Simulation summary

* BiRb3 (space group No. 194): GGA-PBE volume 53.6 Å³ per atom
* ordered TaAs0.5P0.5 (space group No. 7): r2SCAN+D3(BJ) volume 16.3 Å³ per atom
* InGaNSb (space group R3m): GGA-PBEsol volume 21.4 Å³ per atom
* GeO8PbSiSn (space group No. 3): GGA-PBEsol volume 10.5 Å³ per atom
* LaYTaNbO8 (space group P2): GGA-PBE volume 13.3 Å³ per atom
* Cd4S3Te3Zn2 (space group No. 5): Stillinger-Weber (force field) volume 27.4 Å³ per atom
* AlCu2GaS4 (space group No. 82): r²SCAN volume 18.5 Å³ per atom
* AsGaIn2Sb2 (space group No. 44): MACE-MPA-0 (machine-learned potential) volume 31.8 Å³ per atom
* epsilon-Au3In: GGA-PBEsol volume 17.8 Å³ per atom [lab value: volume = 17.98 Å³/atom (diffraction)]
* AlO4Ta (space group No. 60): GGA-PBEsol volume 10.0 Å³ per atom [lab value: volume = 10.06 Å³/atom (diffraction)]
* AlMnNi2 (space group No. 225): PET-OMat-S (machine-learned potential) volume 12.0 Å³ per atom
* ordered In0.5Ga0.5S (space group No. 160): DFT-LDA volume 22.6 Å³ per atom